First-principles data

Compound  Space group  Case  Theory  Remark  Result  lab value
ordered Sc0.5In0.5N  Imma  -  DFT-PBEsol  -  mean electron effective mass 0.15 m_e  -
ordered Cs0.5Li1.5S  P-3m1  -  WC  -  lowest optical phonon at the zone centre (negative if imaginary) -89.54 cm⁻¹  -
Sr2BN2Br  R-3m  biaxially strained by -3% in the (0001) plane  revPBE+D3(BJ)  doubtful  hole mass (harmonic mean over directions) 3.211 m_e  -
In2AlPSb2  Imm2  -  DFT-PBEsol  -  volume 29 Å³/atom  -
Na2Zn2CSe  P4mm  +2.4% strain along the [001] axis, no transverse cell relaxation  HSE06@PBE  -  computed band gap 1.2 eV  -
YAl2B3N6  P-6m2  -  r2SCAN+D3(BJ)  -  computed band gap 0.0 eV  -
antiperovskite Co3SnC  -  biaxially strained by -1.2% in the (001) plane  DFT-r2SCAN  -  net magnetic moment 0.6 μB/atom  -
CuCo3  P-6m2  -  PET-OMat-S (machine-learned potential)  without LO-TO splitting  highest zone-center phonon frequency 277 cm-1  -
Ni5Au2  C2/m  -3% biaxial (001) strain at constant perpendicular cell length  DFT-PBE  -  density of states within about 0.2 eV of the Fermi level 1.601 states/eV per atom; spin polarisation near the Fermi level -76.25 %; largest spin moment on one atom 0.520 μB; energy relative to the unstrained cell 30.75 meV/atom; mean in-plane stress, positive in tension -13.64 GPa  -
Rb3Ge3Br2ClI6  Cm  +0.75% biaxial strain in the (001) plane  DFT-PBEsol  -  volume 37 Å³/atom  -
Sr2SnHfO6  Fm-3m  -  MACE-MPA-0 (machine-learned potential)  -  volume 14 Å³/atom  -
V2InC  P6_3/mmc  -  DFT-PBEsol  -  lattice constant a 2.986 Å; lattice constant c 13.44 Å; density 7.316 g/cm³; mean distance to the nearest neighbour 2.235 Å; shortest distance from V to its first shell of neighbours 2.018 Å; longest distance from V to its first shell of neighbours 2.018 Å  -
cubic CsSnBr3  -  -  DFT-r2SCAN  -  volume 39 Å³/atom  -
B2 RbBr  -  -  DFT-PBEsol  without LO-TO splitting  highest zone-center phonon frequency 75 cm-1  RbBr (Fm-3m): highest zone-centre phonon = 88 cm⁻¹ (film, far-infrared transmission)
body-centered tetragonal Sn  I4/mmm  starting from the Immm structure  MACE-MPA-0 (machine-learned potential)  -  volume 27 Å³/atom  volume = 29.51 Å³/atom (diffraction)
HfSnO4  Cmmm  at 7.5 gigapascals  DFT-PBEsol  -  lattice constant a 6.681 Å; lattice constant b 6.737 Å; lattice constant c 3.173 Å; density 8.400 g/cm³; mean distance to the nearest neighbour 2.045 Å; shortest distance from Hf to its first shell of neighbours 2.052 Å  -
ordered GeS0.25Se0.75  Pm  at 4 gigapascals  rev-vdW-DF2  -  lattice constant a 4.143 Å; lattice constant b 3.803 Å; lattice constant c 10.54 Å; density 5.596 g/cm³; mean distance to the nearest neighbour 2.522 Å; shortest distance from Ge to its first shell of neighbours 2.415 Å  -
KLiNb2O6  R3  on the lattice of LiAgNb2O6  DFT-PBE  -  mean distance to the nearest neighbour 1.997 Å; mean distance from the K site to its 6 nearest neighbours 2.595 Å  -
Sn2Si7C  P1  biaxially strained by +1.2% in the (001) plane  SevenNet-l3i5 (machine-learned potential)  doubtful: it relaxed to a cell whose proportions differ from the given one's by over 8%  energy relative to the unstrained cell 1.919 meV/atom; mean in-plane stress, positive in tension 1.257 GPa  -
rock-salt GeSe  Fm-3m  -  DFT-PBEsol  -  formation energy -0.2 eV/atom  GeSe (Pnma): formation enthalpy = -50.3 kJ/mol (298.15 K)
3R-MoSSe  -  at 3 gigapascals  PBE+D3(BJ)  -  computed smallest direct gap 1.722 eV  -
VO2  Pnnm  keeping the MnO2 lattice  DFT-PBEsol  -  mean distance to the nearest neighbour 1.856 Å; mean distance from the V site to its 6 nearest neighbours 1.874 Å  -
BiVS4  P2/m  +1.5% strain along the [010] axis, no transverse cell relaxation  PBE+D3(BJ)  -  net magnetic moment 0.0 μB/atom  -
Fe3PtPd4Ni4  Pmm2  -  EAM (force field)  without LO-TO splitting  highest zone-center phonon frequency 282 cm-1  -